Formula	Symmetry	Functional	Volume per atom [Å³ per atom]	experiment
pyrite-type platinum diantimonide	-	r2SCAN	22.9	volume 22.28 Å³/atom (diffraction)
orthorhombic calcium diazide (Ca(N<sub>3</sub>)<sub>2</sub>)	Fddd	r2SCAN+rVV10	12.9	-
orthorhombic TiV<sub>2</sub>N	C222<sub>1</sub>	r2SCAN	12.1	-
orthorhombic USnTe<sub>4</sub>	Cmc2<sub>1</sub>	r2SCAN+rVV10	34.4	-
orthorhombic ordered Sn<sub>0.25</sub>Ge<sub>0.75</sub>O<sub>2</sub>	Immm	HSE06	10.0	-
cubic Co<sub>2</sub>ZnSi	Fm-3m	PBEsol	10.7	-
orthorhombic Na<sub>3</sub>La<sub>2</sub>(BO<sub>3</sub>)<sub>3</sub>	Amm2	r2SCAN	12.5	-
trigonal BaCdO<sub>2</sub>	P3<sub>1</sub>21	r2SCAN	19.6	BaCdO2 (Pnma): volume 16.86 Å³/atom (diffraction)
triclinic Sr<sub>4</sub>Mg<sub>4</sub>HgCo<sub>3</sub>(PO<sub>4</sub>)<sub>8</sub>	P1	r2SCAN+U	12.1	-
MgP2	Pna21	r2SCAN	23.1	-
monoclinic CoNi<sub>2</sub>Bi<sub>2</sub>S<sub>2</sub>	C2/m	r2SCAN	18.3	-
monoclinic MgHg<sub>2</sub>Te<sub>3</sub>	Cc	r2SCAN	34.9	-